Simulation summary

[HSE06] NbWO5 [Amm2, No. 38]: computed energy gap = 0.0 eV
[vdW-DF-C09] Ga2B4As3Sb3 [P3m1], -1% biaxial strain in the (0001) plane: computed energy gap = 0.4 eV
[HSE06] LaFe2Ge [R-3m, No. 166]: computed energy gap = 0.0 eV
[PBEsol+SOC] GeSiC [P3m1, No. 156], at a pressure of 1.5 GPa: computed energy gap = 0.0 eV
[HSE06] SrCd3C4N8 [R-3m]: computed energy gap = 3.5 eV
[LDA] CdB2PbO6 [R-3], -1.2% biaxial strain in the (10-10) plane: computed energy gap = 1.4 eV
[HSE06] B2 ScZn [Pm-3m]: computed energy gap = 0.0 eV
[HSE06] InYAl [P6_3/mmc, No. 194]: computed energy gap = 0.0 eV
[HSEsol+SOC] tungsten (W) [Pm-3n, No. 223], uniaxial [110] strain of +1%: computed energy gap = 0.0 eV; vs lab value: unstrained W (β, Pm-3n): band gap = 0 eV (a metal, no gap)
[HSEsol] Y2NiZnSi2 [Pmm2], at 7.5 GPa: computed energy gap = 0.0 eV
[optB86b-vdW] W2Nb2CN [P3m1, No. 156]: computed energy gap = 0.0 eV
[LDA] yttrium orthoaluminate (YAlO3) [Pnma, No. 62], (001)-plane biaxial strain: -1.6%: computed energy gap = 5.4 eV
[PBEsol] ZnTeO4 [P2/c, No. 13] (remark: doubtful: two programs disagree under PBEsol): computed energy gap = 0.7 eV
[HSE12s] SrCaRh4Sn4 [Cmmm], -1.5% uniaxial strain along [001]: computed energy gap = 0.0 eV
[HSE06] TiS2 [P21/c]: computed energy gap = 0.9 eV; vs lab value: TiS2 (1T, P-3m1): band gap = 0.17 eV
[HSE06] GaAl2N3 [P3m1, No. 156], uniaxial strain ∥ [0001]: -3%, transverse dimensions constant: computed energy gap = 4.4 eV; vs lab value: GaAl2N3 (alloy, P63mc): band gap = 4.87 eV (film, optical transmittance and reflectance)
[HSE06] NiB4 [R-3m, No. 166], (0001)-plane biaxial strain: +1%: computed energy gap = 0.0 eV
[HSEsol] LiIn3P2Se2 [P-4m2]: computed energy gap = 1.6 eV
[BEEF-vdW] Mg2NiAg [Fm-3m, No. 225]: computed energy gap = 0.0 eV
[LDA+U] CoNiTe2O2 [P4mm, No. 99], (001)-plane biaxial strain: +2.4%: computed energy gap = 0.0 eV
[r²SCAN] CdHg2Zn2Se5 [R3m, No. 160]: computed energy gap = 0.3 eV
[r²SCAN] BaCaHgF6 [Imm2, No. 44]: computed energy gap = 3.6 eV
[HSE06] GaAlAs2 [R3m, No. 160]: computed energy gap = 1.8 eV
[HSE06] Zr2TiAu [P4/mmm, No. 123]: computed energy gap = 0.0 eV
[SCAN+rVV10] hafnium disilicide (HfSi2) [P6_422, No. 181], lattice parameters set to TaSi2 values: computed energy gap = 0.0 eV; vs lab value: unstrained HfSi2 (Cmcm): band gap = 0 eV (metallic, no gap)
[HSE06] La2C2SO [Cm, No. 8]: computed energy gap = 3.3 eV
[HISS] yttrium niobate (YNbO4) [P2/c, No. 13], uniaxial strain ∥ [100]: +2.4%, transverse dimensions constant: computed energy gap = 5.9 eV; vs lab value: unstrained YNbO4 (monoclinic fergusonite, C2/c): band gap = 4.56 eV (powder, 300 K, diffuse reflectance)
[TASK] RbIn2TlSe4 [P-6m2, No. 187]: computed energy gap = 1.7 eV
[DD-r2SCANH] ZnAlBO4 [I-4, No. 82], (001) in-plane biaxial strain of +1.6%, no out-of-plane cell relaxation: computed energy gap = 7.8 eV
[PBE0] GeSiO4 [I4_1md, No. 109], uniaxial [110] strain of +1%: computed energy gap = 6.0 eV
[LDA] AgGa3As2Se2 [P-4m2, No. 115], (110)-plane biaxial strain: -1.2%: computed energy gap = 0.0 eV
[HSE06] SnGe2N4 [Imma, No. 74], (010)-plane biaxial strain: +1.5%: computed energy gap = 1.9 eV